{"formula": "Sn3Se3S", "sg": "P2_1/m", "xc": "r²SCAN", "bulk modulus [GPa]": 16}
{"formula": "Cs3PSe4", "sg": "Pnma", "xc": "r²SCAN", "bulk modulus [GPa]": 14}
{"formula": "Ba5Bi2O2", "sg": "C2/m", "xc": "r2SCAN+rVV10", "bulk modulus [GPa]": 30}
{"formula": "TiV2", "sg": "P-3m1", "xc": "r²SCAN", "bulk modulus [GPa]": 118}
{"formula": "PdGa2", "sg": "Fm-3m", "xc": "r²SCAN", "bulk modulus [GPa]": 111}
{"formula": "Rb2CrF6", "sg": "I4/mmm", "xc": "r²SCAN", "bulk modulus [GPa]": 21}
{"formula": "Pd5Se2", "sg": "C2/c", "xc": "r²SCAN", "bulk modulus [GPa]": 128}
{"formula": "CdIn2SiAs4", "sg": "I-4", "xc": "r²SCAN", "bulk modulus [GPa]": 62}
{"formula": "V2RuB2", "sg": "P4/mbm", "xc": "r²SCAN", "bulk modulus [GPa]": 294}
{"formula": "Pt5Al3", "sg": "Pbam", "xc": "PBEsol", "bulk modulus [GPa]": 225}
{"formula": "BaCdOSe", "sg": "Cmcm", "xc": "r²SCAN", "bulk modulus [GPa]": 52}
{"formula": "CsPr2Ag3Te5", "sg": "Cmcm", "xc": "r2SCAN+rVV10", "bulk modulus [GPa]": 36}
{"formula": "Ca3SiBr2", "sg": "Immm", "xc": "r2SCAN+rVV10", "bulk modulus [GPa]": 32}
{"formula": "Cu6I5Br", "sg": "P3m1", "xc": "r2SCAN+rVV10", "bulk modulus [GPa]": 26}
{"formula": "B", "sg": "Pnnm", "xc": "r²SCAN", "bulk modulus [GPa]": 227, "experimental value": "bulk modulus = 227 GPa (gamma-B, orthorhombic, single crystal, single-crystal XRD under pressure)"}
{"formula": "Cu2CoSiO5", "sg": "C2/m", "xc": "r2SCAN+U", "bulk modulus [GPa]": 122}
{"formula": "Mn3CoB4", "sg": "Pm", "xc": "r²SCAN", "bulk modulus [GPa]": 260}
{"formula": "BaZnOS", "sg": "Cmcm", "xc": "r²SCAN", "bulk modulus [GPa]": 67}
{"formula": "Fe2BeSi", "sg": "I4/mmm", "xc": "r²SCAN", "bulk modulus [GPa]": 144}
{"formula": "RbNaS", "sg": "P4/nmm", "xc": "r²SCAN", "bulk modulus [GPa]": 25}
{"formula": "Sr2Fe2Ge2N", "sg": "C2/m", "xc": "r²SCAN", "bulk modulus [GPa]": 56}
{"formula": "Cu2HgBr4", "sg": "I-42m", "xc": "r2SCAN+rVV10", "bulk modulus [GPa]": 25}
{"formula": "SrCu2O2", "sg": "I4_1/amd", "xc": "r²SCAN", "bulk modulus [GPa]": 83}
{"formula": "breyite (CaSiO3)", "sg": "P-1", "xc": "r2SCAN+rVV10", "bulk modulus [GPa]": 87, "experimental value": "CaSiO3 (cubic perovskite, Pm-3m): bulk modulus = 232 GPa (extrapolated to zero pressure, with K' = 4.8, multiple-anvil P-V-T)"}
{"formula": "hexagonal YGaO3", "sg": "P63cm", "xc": "r²SCAN", "bulk modulus [GPa]": 174}
{"formula": "Cr3Ir7", "sg": "Amm2", "xc": "r²SCAN", "bulk modulus [GPa]": 284}
{"formula": "α-BiTaO4", "xc": "r²SCAN", "bulk modulus [GPa]": 105}
{"formula": "Ca2NF", "sg": "R-3m", "xc": "r²SCAN", "bulk modulus [GPa]": 75}
{"formula": "MnCo5Ga2", "sg": "P4/mmm", "xc": "r²SCAN", "bulk modulus [GPa]": 188}
{"formula": "Y3GaO6", "sg": "Cmc2_1", "xc": "r²SCAN", "bulk modulus [GPa]": 150}
{"formula": "alpha-SrCN2", "sg": "Pnma", "xc": "r2SCAN+rVV10", "bulk modulus [GPa]": 58}
{"formula": "half-Heusler TiNiSn", "xc": "r²SCAN", "bulk modulus [GPa]": 137, "experimental value": "bulk modulus = 124.9 GPa"}